At the MS2 level, Cs2AgBiBr6 (space group Fm-3m) shows a volume of 36.2 Å³ per atom. At the r2SCANh level, zinc-blende HgSe (space group F-43m) shows a Debye temperature of 148 K. Measurements on it find a Debye temperature of 151 K (from elastic constants, 10 MHz pulse-echo elastic constants). According to PBE0, Bi2Ge3O9 (space group P6_3/m) has a calculated band gap of 5.40 eV. According to B3LYP, beta-GaLiO2 has an isotropic shear modulus of 53.3 GPa, an isotropic Young's modulus of 134 GPa, an isotropic Poisson's ratio of 0.255, an elastic constant C11 of 182 GPa, an elastic constant C12 of 65.6 GPa and an elastic constant C13 of 49.1 GPa. According to vdW-DF-cx, CuCrO2 (space group R-3m) has an elastic constant C33 of 492 GPa, an elastic constant C44 of 30.9 GPa and an elastic constant C66 of 56.3 GPa. When it is measured, the C33 is 470 GPa (experimental value quoted from Aktas et al.). According to revTPSS, CsCl-type CsI (space group Pm-3m) has a volume of 49.1 Å³ per atom. Measurements on CsI (Pm-3m) find a volume of 47.62 Å³/atom (diffraction). According to r2SCAN+rVV10, SnAu2K2S4 (space group P-1) has a lattice constant a of 7.241 Å, a lattice constant b of 8.152 Å, a lattice constant c of 9.040 Å, a cell angle α of 72.48 degrees, a cell angle β of 82.68 degrees and a cell angle γ of 69.03 degrees. According to PBEsol, LaAu2Ge2 (space group I4/mmm) has an energy of formation of -0.65 eV per atom. According to rVV10, α-CsCl (remark: without LO-TO splitting) has a top optical phonon of 105 cm⁻¹. Experiment gives CsCl (Pm-3m) a highest zone-centre phonon of 101 cm⁻¹ (film, far-infrared transmission). According to DD-r2SCANH with spin-orbit coupling, ceria (CeO2) (space group Fm-3m) (geometry: r2SCAN) has a calculated least direct gap of 3.57 eV. Experimentally, it has a smallest direct gap of 3.37 eV (fluorite, powder, diffuse reflectance). According to HSE06+D3, Th2Se5 (space group Pbcn) has a calculated least direct gap of 1.41 eV. According to r2SCAN+rVV10, corrected for spin-orbit coupling, Bi2Sr2O5 (space group Pnma) has a calculated least direct gap of 2.62 eV. According to rVV10, Ir2Ho (space group Fd-3m) has a lattice constant a of 7.631 Å. As measured, it has a = 7.503 Å (diffraction). According to PBEsol, AlB2-type LuB2 (space group P6/mmm) has an energy of formation of -0.74 eV per atom. According to vdW-DF2, akimotoite (MgSiO3) has a lattice constant a of 4.834 Å and a lattice constant c of 13.814 Å. In experiments on MgSiO3 (R-3), a = 4.728, c = 13.559 Å (ilmenite type). At the r2SCAN level, orthorhombic SnCd2O4 shows a volume of 12.7 Å³ per atom. Experimentally, SnCd2O4 (Pbam) has a volume of 12.51 Å³/atom (diffraction).